{"formula": "Al6Ir2Pt", "sg": "Pmmm, #47", "xc": "DFT (r2SCAN)", "electronic DOS in a window of about ±0.2 eV centered on the Fermi energy [states/eV per atom]": 0.366}
{"formula": "PbS2Te2W", "sg": "P3m1, #156", "xc": "DFT (PBE)", "electronic DOS in a window of about ±0.2 eV centered on the Fermi energy [states/eV per atom]": 0.572}
{"formula": "hafnium ditelluride", "sg": "P-3m1, #164", "xc": "LDA+SOC", "electronic DOS in a window of about ±0.2 eV centered on the Fermi energy [states/eV per atom]": 0.317, "mean Fermi velocity ⟨vF⟩ [10⁵ m/s]": 5.077}
{"formula": "tungsten", "sg": "Im-3m, #229", "xc": "DFT (PBEsol)", "electronic DOS in a window of about ±0.2 eV centered on the Fermi energy [states/eV per atom]": 0.454, "mean Fermi velocity ⟨vF⟩ [10⁵ m/s]": 8.008, "orientationally averaged unscreened plasma frequency [eV]": 7.487, "⟨ρλ⟩ (orientational average) [10⁻¹⁶ Ω m²]": 8.364, "experiment": "plasma energy = 6.2 eV (295 K, Drude fit); W (Im-3m): product of resistivity and mean free path = 10.1 10⁻¹⁶ Ω m² (film, by Fuchs' model, Fuchs-Sondheimer fit of resistivity against thickness)"}
{"formula": "ordered Zr0.5Ti0.5Se2", "sg": "I-4m2, #119", "xc": "MS2", "electronic DOS in a window of about ±0.2 eV centered on the Fermi energy [states/eV per atom]": 0.174}
{"formula": "CdTaO3", "sg": "Pm-3m", "xc": "WC", "electronic DOS in a window of about ±0.2 eV centered on the Fermi energy [states/eV per atom]": 0.390}
{"formula": "MoSSeTaTe2", "sg": "P3m1, #156", "xc": "DFT (LDA)", "electronic DOS in a window of about ±0.2 eV centered on the Fermi energy [states/eV per atom]": 0.576}
{"formula": "AlCu3", "sg": "Pmmn, #59", "xc": "DFT (LDA)", "electronic DOS in a window of about ±0.2 eV centered on the Fermi energy [states/eV per atom]": 0.320}
{"formula": "CoNiSi2", "sg": "Pmc21", "case": "+3% biaxial strain in the (010) plane, other dimensions held", "xc": "DFT (PBEsol)", "electronic DOS in a window of about ±0.2 eV centered on the Fermi energy [states/eV per atom]": 0.386}
{"formula": "lanthanum trihydride", "sg": "Fm-3m, #225", "case": "uniaxial strain ∥ [110]: +0.5%", "xc": "revPBE", "remark": "doubtful", "electronic DOS in a window of about ±0.2 eV centered on the Fermi energy [states/eV per atom]": 0.020}
{"formula": "CdNiPt2", "sg": "C2/m, #12", "case": "(010) biaxial strain, ε∥ = +1%, ε⊥ = 0", "xc": "DFT (LDA)", "electronic DOS in a window of about ±0.2 eV centered on the Fermi energy [states/eV per atom]": 0.999, "mean Fermi velocity ⟨vF⟩ [10⁵ m/s]": 3.288, "mean biaxial stress (tension positive) [GPa]": 4.768}
{"formula": "rock-salt TiN", "sg": "Fm-3m", "xc": "PW91", "electronic DOS in a window of about ±0.2 eV centered on the Fermi energy [states/eV per atom]": 0.429, "mean Fermi velocity ⟨vF⟩ [10⁵ m/s]": 6.936}
{"formula": "L10 CuNi", "sg": "P4/mmm, #123", "xc": "DFT (PBE)", "remark": "doubtful", "electronic DOS in a window of about ±0.2 eV centered on the Fermi energy [states/eV per atom]": 1.208}
{"formula": "ordered Si1.5Sn0.5C", "sg": "P3m1, #156", "case": "2 GPa", "xc": "rev-vdW-DF2", "remark": "doubtful: the k-mesh, or the interpolation on it, may be too coarse", "electronic DOS in a window of about ±0.2 eV centered on the Fermi energy [states/eV per atom]": 0.309}
{"formula": "SbTe2", "sg": "P-3m1, #164", "xc": "rev-vdW-DF2", "remark": "doubtful: the k-mesh, or the interpolation on it, may be too coarse", "electronic DOS in a window of about ±0.2 eV centered on the Fermi energy [states/eV per atom]": 0.792, "mean Fermi velocity ⟨vF⟩ [10⁵ m/s]": 7.650}
{"formula": "Se4SnW", "sg": "P2/m, #10", "case": "4 GPa", "xc": "r²SCAN+rVV10", "electronic DOS in a window of about ±0.2 eV centered on the Fermi energy [states/eV per atom]": 0.372}
{"formula": "RhRuTi2", "sg": "P4/mmm, #123", "case": "keeping the RuRhAl2 lattice", "xc": "PW91", "electronic DOS in a window of about ±0.2 eV centered on the Fermi energy [states/eV per atom]": 0.732, "mean Fermi velocity ⟨vF⟩ [10⁵ m/s]": 4.206}
{"formula": "Al2CuNi", "sg": "P4/mmm, #123", "case": "-4.5% (110) biaxial strain", "xc": "PBE+D2", "electronic DOS in a window of about ±0.2 eV centered on the Fermi energy [states/eV per atom]": 0.245, "mean Fermi velocity ⟨vF⟩ [10⁵ m/s]": 8.725}
{"formula": "Ag2CuIn", "sg": "Pmn21, #31", "xc": "DFT (r2SCAN)", "electronic DOS in a window of about ±0.2 eV centered on the Fermi energy [states/eV per atom]": 0.306}
{"formula": "La2Mn2O3Se2", "sg": "I4/mmm", "case": "no spin", "xc": "DFT (PBEsol)", "electronic DOS in a window of about ±0.2 eV centered on the Fermi energy [states/eV per atom]": 0.918}
{"formula": "Sn4Ge3Si3", "sg": "Imm2", "case": "+0.75% uniaxial strain along [001]", "xc": "DFT (PBE)", "remark": "doubtful", "electronic DOS in a window of about ±0.2 eV centered on the Fermi energy [states/eV per atom]": 0.082}
{"formula": "SnTiSe4", "sg": "P-3m1", "case": "on the lattice of SnGeSe4", "xc": "PBE+D3(BJ)", "electronic DOS in a window of about ±0.2 eV centered on the Fermi energy [states/eV per atom]": 0.210}
{"formula": "CSi3", "sg": "R3m, #160", "xc": "GFN1-xTB (tight binding)", "electronic DOS in a window of about ±0.2 eV centered on the Fermi energy [states/eV per atom]": 0.104}
{"formula": "Ni2Cu3", "sg": "C2/m", "xc": "DFT (PBE)", "remark": "doubtful", "electronic DOS in a window of about ±0.2 eV centered on the Fermi energy [states/eV per atom]": 0.747}
{"formula": "diindium tritelluride", "sg": "R-3m, #166", "case": "4.5 GPa", "xc": "r²SCAN+D3(BJ)", "electronic DOS in a window of about ±0.2 eV centered on the Fermi energy [states/eV per atom]": 0.215}
{"formula": "ordered Pt2Ge0.5Si0.5", "sg": "C2/m, #12", "case": "1.5 GPa", "xc": "DFT (PBEsol)", "electronic DOS in a window of about ±0.2 eV centered on the Fermi energy [states/eV per atom]": 0.250}
{"formula": "BiIn3", "sg": "Fm-3m, #225", "xc": "RPBE", "electronic DOS in a window of about ±0.2 eV centered on the Fermi energy [states/eV per atom]": 0.518}
{"formula": "Sc2CO", "sg": "R-3m", "xc": "TPSS", "remark": "doubtful", "electronic DOS in a window of about ±0.2 eV centered on the Fermi energy [states/eV per atom]": 0.083}
{"formula": "WC-type tantalum mononitride", "case": "-1.5% (0001) biaxial strain", "xc": "DFT (PBE)", "electronic DOS in a window of about ±0.2 eV centered on the Fermi energy [states/eV per atom]": 0.033, "E_strain [meV per atom]": 12.68, "mean biaxial stress (tension positive) [GPa]": -12.49}
{"formula": "Ni2GeSi", "sg": "Pmc21", "case": "-0.5% biaxial strain in the (100) plane", "xc": "RPBE", "electronic DOS in a window of about ±0.2 eV centered on the Fermi energy [states/eV per atom]": 0.298}
{"formula": "Cu2Ge2Th", "sg": "P4/nmm, #129", "xc": "DFT (r2SCAN)", "electronic DOS in a window of about ±0.2 eV centered on the Fermi energy [states/eV per atom]": 0.264}
{"formula": "KLaNbO6Pb", "sg": "F-43m, #216", "case": "2.5 GPa", "xc": "DFT (LDA)", "remark": "doubtful", "electronic DOS in a window of about ±0.2 eV centered on the Fermi energy [states/eV per atom]": 0.287}